Calculated properties

[LDA] perovskite CaTiO3:La,Al (3 La_Ca + 3 Al_Ti per 8 f.u.), single stress-free SQS cell, P1, axes a_pc ≤ b_pc ≤ c_pc (remark: not checked against measurements): lattice parameter a = 3.761 Å, b = 3.770 Å, length of lattice vector c = 3.777 Å, V per formula unit = 53.54 Å3
[r2SCAN] Nb3Si (space group I-4, #82): lattice parameter a = 10.292 Å, length of lattice vector c = 5.147 Å
[r2SCAN+rVV10] polar o-ZrO2 with 12.5% of the cations replaced by Y and 3.12% of the O sites left vacant as compensation, (111) film, biaxial strain ε = +2%, one quasi-random cation arrangement in a Zr28Y4O62 cell (remark: not checked against measurements; the polar phase is strongly distorted; a more distorted form of the stress-free polar phase is lower): lattice parameter a = 5.317 Å, lattice parameter b = 5.148 Å, unit-cell dimension along the c axis = 5.182 Å
[r2SCAN] BaLiGe2 (space group Pnma, #62), c > a > b: lattice parameter a = 7.426 Å, b = 4.647 Å, length of lattice vector c = 11.910 Å
[r2SCAN] Cu2Bi2YO4Se2 (space group I4/mmm, #139): lattice parameter a = 3.864 Å, length of lattice vector c = 24.869 Å [measured: a = 3.865, c = 24.428 Å (diffraction)]
[PBEsol] hexagonal wurtzite Al0.75Sc0.25N having Be on 6.25% of its cation sites and compensating vacancies on 2.08% of its N sites, stress-free, Al33Sc12Be3N47 SQS supercell, one configuration (remark: not checked against measurements): lattice parameter a = 3.219 Å, unit-cell dimension along the c axis = 4.994 Å
[LDA] rutile TiO2 with 2 Y for Ti and 1 O vacancy in 16 formula units, lowest arrangement found, stress-free, space group P1, the ideal rutile cell's axes a ≤ b (remark: not checked against measurements; the rutile cell is partly reconstructed; the rutile cell can't hold a distortion that may lower it): lattice parameter a = 4.587 Å, b = 4.612 Å, length of lattice vector c = 3.013 Å, V per formula unit = 31.84 Å3, maximum lattice angle deviation from 90° = 2.7 °
[PBEsol] zincblende Ga0.75Sc0.25N with 4.17% Y cation substitution, stress-free, Ga34Sc12Y2N48 SQS supercell, one configuration (remark: not checked against measurements): lattice parameter a = 4.616 Å